First-principles data

Cs2LiCu5Se6 in P42/nnm (wavelength: 555, thickness: 200) was studied in PBEsol, where its color coordinate b* equals -12, its C* value in CIELAB colour space equals 23, its fraction of incident solar radiation absorbed by a flat surface equals 64 %, its luminous transmittance in daylight (200 nm film) equals 11 %, its photon-energy span of the hyperbolic band equals 0.00 eV and its reflectance contrast between polarisations at 555 nm equals 0 points.
Within r2SCAN, Be3MnSe4 in I-42m is found to have a bulk elastic modulus of 71 GPa.
CdAl6SiSb8 in P-42m was studied in a learned potential, at 300 K with vibrations, on a structure that the potential relaxed and DFT didn't, where its mean atomic volume at T = 300 K from a machine-learned force field with lattice vibrations equals 29.17 Å³/atom.
vaterite-type YBO3 in C2/c was studied in HSE06, where its mean atomic volume equals 10.8 Å³/atom. When YBO3 (Cmcm) is measured, the volume is 10.89 Å³/atom (diffraction).
a Cu2CdGeTe2S2(100) slab in C2 was studied in r2SCAN, where its E_vac − E_VBM equals 4.90 eV.
Within r2SCAN, CdAu2SnSe4 in C2/c is found to have a theoretical band gap of 0.15 eV.
Ti2CTe2 in R-3m was studied in optB86b-vdW, where its formation energy equals -0.71 eV per atom.
BaCoN in Cmcm was studied in r2SCAN, where its maximum local magnetic moment equals 1.47 Bohr magnetons, its volume magnetization μ0M equals 0.00 T and its lowest energy among non-FM spin configurations, referenced to FM equals -7 meV per magnetic atom.